First-principles data

When InRh3 (space group Pmmn) is calculated with r2SCAN+D3(BJ), the density of states within about 0.2 eV of the Fermi level is 0.961 states/eV per atom.

When Se substituting for Ti in tetragonal SrTiO3 (space group I4/mcm) (1 in 8) is calculated with DFT-HSE06 (remark: doubtful: it includes the strain energy of another functional's geometry), the substitution energy is 9.74 eV.

We ran DFT-PBEsol on ordered Sr2Al0.5Ga0.5Te4 (space group Pm) and found that its volume is 32.4 Å³ per atom.

When the FeSc4Te (001) surface (space group C2/c) (5.1 Å film) is calculated with DFT-PBEsol, the work function is 3.29 eV.

When Zn2Au3Pd3Ca8 (space group Fmm2) is calculated with DFT-HSE06, the computed band gap is 0.00 eV.

When the (10-11) surface of Pt2CuIn4 (space group R-3m) (7.4 Å film) is calculated with DFT-r2SCAN, the mean distance to the nearest neighbour is 2.656 Å, the distance between the film's outermost nuclei is 5.621 Å and the shortest distance between two atoms is 2.559 Å.

When a neutral La-on-Tl antisite defect (La_{Tl}) (site 1 of 2) in Tl2YLaS4 (space group P2/m) (32-atom cell, from the pure elements) is calculated with DFT-r2SCAN, the formation energy is -1.06 eV.

When a neutral Zr vacancy (V_{Zr}) in ordered Hf0.75Zr0.25N (space group P-6m2) (32-atom cell) is calculated with DFT-PBEsol, the density of states within about 0.4 eV of the Fermi level is 0.251 states/eV per atom.

When the (100) surface of shcherbinaite (vanadium pentoxide) (5.3 Å film) is calculated with HSEsol, the computed band gap is 3.98 eV. In the lab, bulk V2O5 (orthorhombic Pmmn) shows an optical gap of 2.11 eV (powder, 300 K, UV-vis diffuse reflectance).

When ordered GeHf0.5Ti0.5O3 (space group R3m) is calculated with MACE-MPA-0 (machine-learned potential), the lowest optical phonon at the zone centre (negative if imaginary) is 85.31 cm⁻¹.

We ran DFT-PBEsol on PdRu3Zr2Si3 (space group Amm2) and found that its density of states within about 0.2 eV of the Fermi level is 0.674 states/eV per atom, its shear modulus (Hill average) is 77.54 GPa, its Young's modulus (Hill average) is 207.5 GPa, its Poisson's ratio (Hill average) is 0.338, its longitudinal speed of sound in a polycrystal is 6.155 km/s and its transverse speed of sound in a polycrystal is 3.045 km/s.

When B substituting for Si (next to 4 Si) in GeSi2 (space group P2/m) (6.25% B) is calculated with DFT-HSE06, the computed widest gap near the Fermi level is 0.863 eV and the computed gap between filled and empty levels is 0.000 eV.

When the Ru3Ta5 (110) surface (space group P4/mmm) (11.2 Å film) is calculated with DFT-PBEsol, the density of states within about 0.2 eV of the Fermi level is 0.894 states/eV per atom.

We ran DFT-r2SCAN on Cl substituting for Te in Ga2S2Te (space group I41md) (1 in 6) and found that its substitution energy is 0.42 eV.

When Ga6Pt4La (space group P-6m2) is calculated with SevenNet-0 (machine-learned potential), the bulk modulus is 118 GPa.

We ran HSEsol on a 2D sheet of HgNO3I (space group Pnma) (2 layers) and found that its computed band gap is 3.74 eV.

We ran r2SCAN+SOC on the YCa3 (110) surface (space group P4/nmm) (8.0 Å film) and found that its work function is 2.76 eV.

When the Al6RhGe2 (10-10) surface (space group P-62m) (11.6 Å film) is calculated with DFT-r2SCAN, the mean distance to the nearest neighbour is 2.523 Å, the distance between the film's outermost nuclei is 9.995 Å and the shortest distance between two atoms is 2.472 Å.

When the Y4N3 (11-20) surface (space group R-3m) (3.5 Å film) is calculated with r2SCAN+D3(BJ)-ATM, the work function is 2.86 eV.

When the (11-20) surface of ScAgGe (space group P-6m2) (6.5 Å film) is calculated with DFT-HSE06, the density of states within about 0.2 eV of the Fermi level is 0.378 states/eV per atom.

We ran DFT-HSE06 on the Sc6Te3SeS2 (010) surface (space group C2/m) (17.4 Å film) and found that its density of states within about 0.2 eV of the Fermi level is 0.451 states/eV per atom.

We ran DFT-HSE06 on Sn substituting for Sc (Sn_{Sc}) in MoSc6O12 (space group R-3) (1 in 18) and found that its substitution energy is 5.68 eV.

When ordered In0.8Ga0.2As (space group I-4m2) is calculated with DFT-HSE06, the formation energy is -0.37 eV per atom.

We ran DFT-r2SCAN on Ga6NPAs4 (space group Cm) and found that its lattice constant a is 16.64 Å, its lattice constant b is 3.860 Å and its lattice constant c is 7.736 Å.